ScTi5W2Zn4 (I4/mmm) | PET-OMat-S (machine-learned potential) (remark: without LO-TO splitting) | ω_max(Γ): 273 1/cm
Ba2LaTaO6 (C2/m), at 2.5 GPa | hybrid DFT (HSE06) (remark: without LO-TO splitting) | ω_max(Γ): 808 1/cm
silver aluminum selenide (P3m1) | PBE0 (remark: without LO-TO splitting) | ω_max(Γ): 368 1/cm
β-tin (I4_1/amd), under biaxial strain of +1.6% in the (100) plane, other dimensions fixed | MACE-MPA-0 (machine-learned potential) (remark: without LO-TO splitting) | ω_max(Γ): 101 1/cm [observed: unstrained Sn (beta-Sn, body-centred tetragonal, I41/amd): highest zone-centre phonon = 125.1 cm⁻¹ (300 K, Raman scattering)]
BeHg4Se5 (I-4) | PET-OMat-S+D3(BJ) (machine-learned potential) (remark: without LO-TO splitting) | ω_max(Γ): 459 1/cm
ordered Cd0.75Hg0.25SbAs (R3m), ε_biax = +4.5% in the (0001) plane | DFT (PBEsol) (remark: without LO-TO splitting) | ω_max(Γ): 157 1/cm
zinc tantalate (C2/m), keeping the CdTa2O6 lattice | DFT (PBEsol) (remark: without LO-TO splitting) | ω_max(Γ): 824 1/cm
Ti2S3Se (P-3m1) | rVV10 (remark: without LO-TO splitting) | ω_max(Γ): 350 1/cm